crystal & space group & system & functional & remark & result & measured \\
\hline
CdZnGeO4 & Imma & - & MACE-MPA-0 (machine-learned potential) & - & average volume per atom 12.1 Å³ per atom & - \\
ZrCuSi$_2$ & P4/nmm, No. 129 & point defect In$_{Si}$ (8-fold site), 1 in 16 & GGA-PBEsol & - & substitution energy 1.18 eV & - \\
In$_2$GaAl$_3$As$_6$ & C2/m, No. 12 & - & GGA-PBE & - & N(E) within ~0.4 eV of E$_F$ 0.359 states/eV per atom & - \\
Ti2ZnSn & Pmmm & neutral Ti vacancy, 32-atom cell & GGA-PBEsol & - & average outward breathing displacement of the defect's nearest neighbours -0.032 Å; max. displacement of host atoms 0.110 Å & - \\
wurtzite gallium nitride & P6$_3$mc, No. 186 & - & GGA-PBE & - & average volume per atom 11.8 Å³ per atom & volume 11.52 Å³/atom (diffraction) \\
zinc-blende aluminum antimonide(110) slab & - & 10.9 Å film & CHGNet 0.3.0+D3(BJ) (machine-learned potential) & - & surface energy 0.54 J m-2 & - \\
CsGeBr2Cl & Cm & (010) surface, 16.0 Å film & PBE+D3(BJ) & - & electron affinity (EA) 3.68 eV & - \\
spinel hafnium(IV) nitride & - & point defect V$_{Hf}^{×}$ (6-fold site), 28-atom cell & GGA-PBE & - & M$_{tot}$ per cell 2.043 Bohr magnetons; maximum local spin moment 0.358 Bohr magnetons & - \\
TiN & - & (110) film, about 8 Å thick & WC & - & calculated energy gap 0.00 eV & - \\
V$_3$Mn$_3$Sn$_2$ & P$\bar{6}$m2, No. 187 & - & GGA-PBEsol & - & N(E) within ~0.4 eV of E$_F$ 0.901 states/eV per atom; spin polarization P close to the Fermi level 8.21 %; maximum local spin moment 1.523 Bohr magnetons & - \\
PtPdSi & I-4m2 & Ni substituting for Pd, 1 in 8 & GGA-PBE & - & substitution energy 0.33 eV & - \\
TaWGe$_2$Si$_2$ & Amm2, No. 38 & point defect Al$_{Ge}$ (next to 5 Si, 2 Ta and 3 W), 1 in 12 & PET-OMAD-S (machine-learned potential) & - & substitution energy -0.11 eV & - \\
hexagonal tungsten disilicide(11$\bar{2}$0) slab & P6$_4$22, No. 181 & 10.0 Å film & GGA-PBE & - & WF 4.52 eV & WSi2 (I4/mmm): work function 4.62 eV \\
TaWMo$_2$(110) slab & Fm$\bar{3}$m, No. 225 & 9.0 Å film & optB88-vdW & - & WF 4.80 eV & - \\
Y$_4$Sc$_2$InGaN$_8$ & Cm, No. 8 & - & r²SCAN & - & electron effective mass m* 0.34 m_0 & - \\
TiCrC2 & R-3m & (11-20) surface, 8.8 Å film & GGA-PBE & doubtful & N(E) within ~0.2 eV of E$_F$ 0.451 states/eV per atom & - \\